{"compound": "tetragonal MnNO2Sr", "space_group": "P4/mmm, #123", "method": "PBE", "computed band gap [eV]": 0.00}
{"compound": "Sn6PbSi3", "space_group": "Cm", "method": "PBEsol", "volume [Å³/atom]": 30.3}
{"compound": "BiAlO3", "space_group": "Cm", "method": "PBEsol", "formation energy [eV/atom]": -2.07}
{"compound": "monoclinic N4NbTaV2", "space_group": "Pm, #6", "system": "+1.5% [100] uniaxial strain", "method": "PBE", "lattice constant a [Å]": 7.549, "lattice constant b [Å]": 2.863, "lattice constant c [Å]": 7.412, "density [g/cm³]": 9.006, "mean distance to the nearest neighbour [Å]": 2.119, "shortest distance from V to its first shell of neighbours [Å]": 2.059}
{"compound": "MnNiZn2Te4", "space_group": "Pmm2", "system": "-2% biaxial strain in the (001) plane", "method": "PBE", "remark": "doubtful", "largest spin moment on one atom [μB]": 3.998, "energy relative to the unstrained cell [meV/atom]": 2.188, "mean in-plane stress, positive in tension [GPa]": -0.633}
{"compound": "C2SbV", "system": "isolated sheet, strained +2.4% along both in-plane axes", "method": "r2SCAN", "energy relative to the unstrained cell [meV/atom]": 19.04, "mean in-plane stress, positive in tension [N/m]": 5.319}
{"compound": "tetragonal AlKLuO6Ta", "space_group": "P4mm, #99", "method": "MACE-MPA-0 (machine-learned potential)", "remark": "without LO-TO splitting", "highest zone-center phonon frequency [cm-1]": 792}
{"compound": "monoclinic CNRuTi", "space_group": "Cm, #8", "method": "PET-MAD-S 1.6 (machine-learned potential)", "lowest optical phonon at the zone centre (negative if imaginary) [cm⁻¹]": 76.96}
{"compound": "rhombohedral Cd7S4Se3", "space_group": "R3m, #160", "method": "LAK", "computed band gap [eV]": 1.40}
{"compound": "hexagonal PbPt", "system": "(10-10) plane strained biaxially by -1%", "method": "PET-MAD-S 1.6 (machine-learned potential)", "volume [Å³/atom]": 22.3, "experiment": "unstrained PbPt (P63/mmc): volume = 21.49 Å³/atom (diffraction)"}
{"compound": "monoclinic S2SeSn4Te", "space_group": "C2/m, #12", "method": "MACE-MPA-0 (machine-learned potential)", "bulk modulus [GPa]": 47}
{"compound": "tetragonal Bi2CaCoNi", "space_group": "I-4m2, #119", "method": "MACE-MPA-0 (machine-learned potential)", "remark": "doubtful: it relaxed to a cell whose proportions differ from the given one's by over 8%", "volume [Å³/atom]": 22.3}